Crystal & Symmetry & Case & Functional & Remark & Result & measured \\
\hline
BaTl$_2$ & P6$_3$/mmc & +1% biaxial strain parallel to (0001) & DFT (LDA) & doubtful & density of states within about 0.2 eV of the Fermi energy 0.159 states/eV per atom & - \\
HfSn3O8 & P-4m2 & at 16 GPa & DFT (PBE) & - & length of lattice vector a 3.524 Å; length of lattice vector c 10.41 Å; density ρ 8.511 g/cm³; average nearest-neighbour interatomic distance 2.031 Å; shortest O nearest-neighbour distance 2.023 Å; longest O bond length in the first coordination shell 2.036 Å & - \\
HfTiNbN$_3$ & Imm2 & - & PET-MAD-S 1.6 (machine-learned potential) & - & mean atomic volume 10.7 Å³/atom & - \\
Pb$_6$SSe$_2$Te$_3$ & C2/m & - & DFT (PBE) & - & density ρ 7.852 g/cm³; average nearest-neighbour interatomic distance 3.110 Å; length of lattice vector a 7.775 Å; b lattice parameter 13.47 Å; length of lattice vector c 7.780 Å; conventional unit cell angle β 109.5 degrees & - \\
TiNbSi2 & Cmmm & -2.4% biaxial strain in the (001) plane & DFT (PBEsol) & - & minimum optical phonon frequency ω$_{min}$ at the Γ point (imaginary modes negative) 54.37 cm⁻¹ & - \\
alpha-cesium lead bromide & - & (001) biaxial strain, ε$_∥$ = +1.5%, ε$_⊥$ = 0 & HSE06@PBE & - & calculated energy band gap 1.99 eV & - \\
BaCaYBiO$_6$ & F$\bar{4}$3m & - & PBE0@PBE & - & calculated direct gap E$_g$,dir 4.376 eV & - \\
Sc$_3$GaO$_6$ & R3 & - & DFT (LDA) & - & mean atomic volume 10.8 Å³/atom & - \\
Cr$_2$O$_2$Se & I4$_1$md & P = 4.5 GPa & DFT (r2SCAN) & - & net magnetic moment μ 1.03 μ_B/atom & - \\
Ta3V & Cmmm & on the lattice of Ta3Nb & DFT (PBEsol) & - & density of states within about 0.2 eV of the Fermi energy 1.558 states/eV per atom; Fermi velocity averaged over the Fermi surface 3.629 10⁵ m/s & - \\
InGa2AlO6 & R3 & +2% biaxial strain in the (0001) plane & DFT (PBE) & - & mean atomic volume 10.7 Å³/atom & - \\
SnGeSi$_2$O$_8$ & Immm & shear strain of +4.5% between the [001] and [100] directions & DFT (PBEsol) & - & minimum optical phonon frequency ω$_{min}$ at the Γ point (imaginary modes negative) 131.8 cm⁻¹; mean electronic dielectric constant ε$_∞$ 4.002; polarization-averaged long-wavelength refractive index 2.000 & - \\
Cd$_4$ZnHgTe$_6$ & Pm & uniaxial strain ∥ [010]: +0.75% & Stillinger-Weber (force field) & - & mean atomic volume 33.0 Å³/atom & - \\
Pb$_2$HfTiO$_6$ & P4/mmm & - & DFT (LDA) & - & mean atomic volume 12.7 Å³/atom & - \\
CaRuO$_2$S & P4/mmm & - & MACE-MPA-0 (machine-learned potential) & without LO-TO splitting & maximum zone-center phonon frequency (no LO-TO splitting) 634 cm⁻¹ & - \\
γ-silicon nitride & - & - & SevenNet-0 (machine-learned potential) & - & E$_f$ -0.98 eV/atom & formation enthalpy -776 kJ/mol (powder, oxide melt drop solution calorimetry) \\
LiSbSeTe & P3m1 & - & DFT (PBE) & - & calculated direct gap E$_g$,dir 0.976 eV & - \\
AgMnRhF$_6$ & P4$_2$nm & - & PBE+U & - & length of lattice vector a 5.087 Å; length of lattice vector c 10.08 Å & - \\
Hf$_2$Si$_4$C$_5$ & R$\bar{3}$m & - & DFT (r2SCAN) & - & density of states within about 0.4 eV of the Fermi energy 0.184 states/eV per atom & - \\
MnFe3B4 & Pm & +1% biaxial strain in the (001) plane & DFT (PBE) & - & calculated energy band gap 0.00 eV & - \\
HfSiO4 & P312 & - & DFT (PBEsol) & - & mean atomic volume 22.9 Å³/atom & HfSiO4 (I41/amd): volume 10.73 Å³/atom (diffraction) \\
3C-silver & - & uniaxial strain ∥ [110]: -3% & MACE-MPA-0 (machine-learned potential) & - & mean atomic volume 17.8 Å³/atom & unstrained Ag (Fm-3m): volume 16.87 Å³/atom (diffraction) \\
ScInN$_2$ & R$\bar{3}$m & (0001) biaxial strain, ε$_∥$ = +1.6%, ε$_⊥$ = 0 & PW91 & - & calculated energy band gap 1.62 eV & - \\
K3NaCr2O8 & P-3m1 & -2% uniaxial strain along [0001] & hybrid DFT (HSE06) & - & calculated energy band gap 4.26 eV & - \\
CdMnSeTe & P3m1 & on the lattice of CdZnSeTe & DFT (PBE) & doubtful: the average over energy may be far from the value at the Fermi level itself, and can even change the other way & density of states within about 0.2 eV of the Fermi energy 0.103 states/eV per atom; spin polarization around the Fermi energy -35.33 % & - \\
mercurous molybdate & I4/mmm & using the Hg$_2$CrO$_4$ cell parameters & WC & - & calculated energy band gap 0.00 eV & - \\
Ga$_5$P$_2$As$_3$ & R3m & uniaxial strain ∥ [11$\bar{2}$0]: +2.25%, transverse dimensions constant & PBE+D3(BJ) & - & harmonic average of the effective mass of holes over crystal directions 0.113 m_e & - \\
CsCaI2Br & Pmmm & -2% biaxial strain in the (001) plane & DFT (PBEsol) & - & mean atomic volume 39.8 Å³/atom & - \\
cubic potassium antimonide & - & P = 2 GPa & PET-OMAD-S (machine-learned potential) & - & minimum optical phonon frequency ω$_{min}$ at the Γ point (imaginary modes negative) 79.16 cm⁻¹ & - \\
HfTi$_2$O$_6$ & P$\bar{3}$m1 & - & DFT (PBEsol) & - & E$_f$ -3.14 eV/atom & - \\
ZnSnO3 & Ibam & - & MACE-MPA-0 (machine-learned potential) & - & minimum optical phonon frequency ω$_{min}$ at the Γ point (imaginary modes negative) -98.54 cm⁻¹ & - \\
copper(II) bromide & C2/m & +0.8% biaxial strain parallel to (001) & r2SCAN+D3(BJ) & - & calculated energy band gap 0.00 eV & - \\